Computed values

Compound & Symmetry & Case & Theory & Remark & Result & expt. \\
\hline
LaYTl$_2$Te$_2$S$_2$ & #10 & - & r²SCAN+SOC & - & mean electron effective mass 1.07 m_e & - \\
Ag$_2$TeBr$_6$ & #148 & constrained to the Ag$_2$TeCl$_6$ lattice & HSE06+D3(BJ) & without LO-TO splitting & highest zone-center phonon frequency 197 cm-1 & - \\
HfTaGe4 & C2/m & - & HSE & - & formation energy -0.24 eV/atom & - \\
Co$_4$CuAgAl$_2$ & #65 & - & r²SCAN & - & net magnetic moment 0.77 μB/atom & - \\
ScIn$_5$N$_6$ & #115 & - & r²SCAN & - & lowest optical phonon at the zone centre (negative if imaginary) 66.74 cm⁻¹ & - \\
Ca2Hf3ZrIr4 & C222 & - & r²SCAN & - & mean distance from Zr to its 4 nearest neighbours 2.685 Å & - \\
LaAs2O4Br & P4/mmm & - & DFT-LDA & - & mean electron effective mass 0.17 m_e & - \\
InAl$_2$BP$_4$ & #38 & - & HSE & - & calculated band gap 1.25 eV & - \\
CaSnF$_6$ & #149 & pressurized to 4 GPa & DFT-LDA & without LO-TO splitting & highest zone-center phonon frequency 614 cm-1 & - \\
Ir$_2$RhCu & #25 & - & rMS-RPBEl & - & density of states within about 0.2 eV of the Fermi level 1.014 states/eV per atom; mean Fermi velocity 3.477 10⁵ m/s & - \\
TaIrPtZn & I-4m2 & - & optB86b-vdW & - & volume 15.1 Å³/atom & - \\
PtPd$_5$ & #187 & - & GGA-PBEsol & - & phonon-limited resistivity at 300 K 18.1 μΩ cm & - \\
Fe5As & Cmmm & - & HSE & doubtful: it relaxed to a cell whose proportions differ from the given one's by over 8% & net magnetic moment 2.53 μB/atom & - \\
LaAsO4 & I41/amd & on the lattice of InAsO4 & HSE06+BSE & doubtful & binding energy of the lowest direct exciton 0.673 eV; energy of the lowest bright exciton 6.609 eV; refractive index at 589 nm with excitons 1.879 & - \\
Nb$_5$Mo$_3$ & #123 & pressurized to 1.5 GPa & HSE & - & volume 16.7 Å³/atom & - \\
CaSr3S4 & P4/mmm & - & GGA-PBEsol & - & hole mass (harmonic mean over directions) 0.503 m_e; shear modulus (Hill average) 35.68 GPa; Young's modulus (Hill average) 88.00 GPa; elastic constant C11 99.67 GPa; elastic constant C12 45.43 GPa & - \\
Ba2HfTiRh2As4 & C222 & on the lattice of Ba2HfTiRh2P4 & HSE & - & calculated band gap 0.00 eV & - \\
CoAg$_5$ & #65 & - & r²SCAN & not the ground state & density of states within about 0.2 eV of the Fermi level 0.287 states/eV per atom; spin polarisation near the Fermi level -9.34 %; largest spin moment on one atom 2.023 μB & - \\
Cs$_2$BaMgI$_2$Br$_4$ & #139 & - & GGA-PBEsol & - & lowest optical phonon at the zone centre (negative if imaginary) -30.98 cm⁻¹; mean electronic relative permittivity 3.284; long-wavelength refractive index (mean over directions) 1.812; birefringence (extraordinary less ordinary index) 0.036 & - \\
bismuth niobate (BiNbO$_4$) & #36 & +2% (001) biaxial strain & r²SCAN & - & calculated smallest direct gap 3.033 eV & unstrained BiNbO4 (P-1): band gap = 3.36 eV (powder, diffuse reflectance) \\
VCr$_3$W$_2$ & #38 & - & HSE & - & calculated band gap 0.00 eV & - \\
lime (CaO) & - & +1.6% (111) biaxial strain & SevenNet-l3i5 (machine-learned potential) & - & volume 14.5 Å³/atom & unstrained CaO (Fm-3m): volume = 13.92 Å³/atom (298 K, diffraction) \\
LiCuSc$_2$Te$_4$ & #121 & - & SevenNet-0 (machine-learned potential) & without LO-TO splitting & highest zone-center phonon frequency 263 cm-1 & - \\
MnP-type PtGe & Pnma & -1.5% biaxial strain in the (001) plane & GGA-PBEsol & without LO-TO splitting & highest zone-center phonon frequency 257 cm-1 & - \\
B1 silver chloride & - & - & DFT-LDA & - & mean electron effective mass 0.25 m_e & electron mass = 0.43 m_e (polaron) \\
V$_2$GeSn & #25 & - & GGA-PBEsol & - & lowest optical phonon at the zone centre (negative if imaginary) -136.1 cm⁻¹ & - \\
Y2TiAlC & P4/mmm & - & GGA-PBEsol & - & bulk modulus 101 GPa & - \\
Zn$_2$Si & #225 & +1% (001) biaxial strain & DFT-LDA & without LO-TO splitting & highest zone-center phonon frequency 255 cm-1 & - \\
AgRhPdZn & #216 & - & r²SCAN & - & volume 14.8 Å³/atom & - \\
BaCu$_2$Se$_2$ & #164 & - & HISS+SOC & - & lowest optical phonon at the zone centre (negative if imaginary) 47.19 cm⁻¹ & - \\
WMoPtAl & #216 & - & HSE & without LO-TO splitting & highest zone-center phonon frequency 298 cm-1 & - \\
BaMgPd$_2$Zn$_2$ & #164 & +0.5% (11$\bar{2}$0) biaxial strain & GGA-PBEsol & without LO-TO splitting & highest zone-center phonon frequency 243 cm-1 & - \\